Simulation summary

Q: What does PBEsol+D3 give for I3F (Cmc21, No. 36)?
A: The ΔEf is -0.87 eV/atom.

Q: What does HSE06 give for SiO2 (P21/c)?
A: The calculated lowest direct bandgap is 7.549 eV.
Experiment gives SiO2 (P42/mnm) an optical gap of 8.75 eV (single crystal, 290 K, optical absorption threshold).

Task: estimate the MACE-MPA-0 (machine-learned potential) result for Zr6HfAl (P-6m2) (remark: without LO-TO splitting).
Answer: highest optical phonon frequency at Γ 181 1/cm

Q: What does PET-OMat-S+D3(BJ) (machine-learned potential) give for ordered LiCl0.5I0.5 (I-42d, No. 122) (-1.5% isotropic strain within the (001) plane)?
A: The average volume per atom is 24.4 Å³/atom.

Q: What does MACE-MPA-0 (machine-learned potential) give for HfAg5 (P4/mmm, No. 123) (+2% isotropic strain within the (001) plane)?
A: The strain energy is 0.496 meV atom⁻¹ and the average in-plane stress (tensile positive) is 0.143 GPa.

Task: estimate the PBEsol result for CsRb2Bi3Te2SSe3 (Cm, No. 8).
Answer: average volume per atom 33.5 Å³/atom

Q: What does PET-OMAD-S (machine-learned potential) give for ordered Mg0.5Hg0.5S (Cm, No. 8) (remark: without LO-TO splitting)?
A: The highest optical phonon frequency at Γ is 340 1/cm.

Task: estimate the revM11 result for rutile GeO2 (P42/mnm) (+2.4% uniaxial strain along [110], other dimensions held).
Answer: calculated bandgap 9.37 eV
Experiment gives unstrained GeO2 (rutile, P42/mnm) a band gap of 4.68 eV.